K2MgH4 (space group I4/mmm) / DFT-r2SCAN / cell volume per atom 15.5 Å³/atom [experiment: volume = 15.82 Å³/atom (diffraction)]
InGaLu2O6 (space group C2/m) / DFT-r2SCAN / cell volume per atom 11.3 Å³/atom
Li3PdGa2Al3 (space group P-62m) / DFT-r2SCAN / cell volume per atom 15.4 Å³/atom
Cs2CdGeS3O (space group P1) / DFT-PBEsol / cell volume per atom 27.4 Å³/atom
Sc2Te3 (scandium sesquitelluride) (space group Immm) / DFT-r2SCAN / cell volume per atom 30.7 Å³/atom [experiment: Sc2Te3 (Fddd): volume = 29.41 Å³/atom (298 K, diffraction)]
Ni4Pd3Al (space group Fmmm) / EAM (force field) / cell volume per atom 13.3 Å³/atom
YFBr2 (space group Immm) / r2SCAN+D3(BJ) / cell volume per atom 28.5 Å³/atom
BeCdSSe (space group P3m1) / PET-OMAD-S (machine-learned potential) / cell volume per atom 20.6 Å³/atom
ThCr2Si2-type HoFe2Si2 / DFT-r2SCAN (remark: doubtful: it relaxed to a cell whose proportions differ from the given one's by over 8%) / cell volume per atom 15.4 Å³/atom
Hf2CoCu (space group P4/mmm) / DFT-r2SCAN / cell volume per atom 16.2 Å³/atom
La3Ni4InGa (space group Cm) / PET-OMat-S (machine-learned potential) / cell volume per atom 20.7 Å³/atom
Sc5CO5 (space group C2/m) / MACE-MPA-0 (machine-learned potential) / cell volume per atom 12.3 Å³/atom
KAlSe2 (space group C2/c) / PET-OMat-S (machine-learned potential) / cell volume per atom 31.4 Å³/atom
Ag3Cu2Pt2 (space group Fmmm) / DFT-PBEsol / cell volume per atom 14.6 Å³/atom
β-quartz germanium(IV) oxide / rigid-ion Morse (force field) / cell volume per atom 17.1 Å³/atom [experiment: GeO2 (P42/mnm): volume = 9.23 Å³/atom (diffraction)]
MgGa2Te4 (space group C2) / DFT-PBEsol / cell volume per atom 31.5 Å³/atom